r²SCAN gives vanadium diarsenide (VAs₂) (C2/m, monoclinic) a formation energy of -0.43 eV/atom.

r2SCAN+rVV10 predicts that Rb₃HTe (Pm3̄m, cubic) has a formation energy of -0.86 eV/atom.

r²SCAN predicts that In2SiO5 (P21/c) has a formation energy of -2.24 eV/atom.

PBE0 gives Li2ZrO3 (Fddd) a formation energy of -2.82 eV/atom. Measurements on Li2ZrO3 (C2/c) find a formation enthalpy of -1777 kJ/mol (298.15 K, isoperibol solution calorimetry).